CaLu2O4 (Pnma): calculated and measured properties

### Volume
| source | value | notes |
|---|---|---|
| r²SCAN0 | 13.08 Å³/atom | calculated |
| DFT (r2SCAN) | 13.13 Å³/atom | calculated |
| hybrid DFT (HSE06) | 13.28 Å³/atom | calculated |
| r²SCAN+rVV10 | 12.96 Å³/atom | calculated |
| DFT-PBEsol | 12.92 Å³/atom | calculated |
| experiment | 13.29 Å³/atom | diffraction |

### Density
| source | value | notes |
|---|---|---|
| hybrid DFT (HSE06) | 8.11 g/cm³ | calculated |
| r²SCAN0 | 8.24 g/cm³ | calculated |
| r²SCAN+rVV10 | 8.31 g/cm³ | calculated |
| DFT-PBEsol | 8.34 g/cm³ | calculated |
| DFT (r2SCAN) | 8.2 g/cm³ | calculated |
| experiment | 8.09 g/cm³ | CaFe2O4 type, single crystal, X-ray diffraction |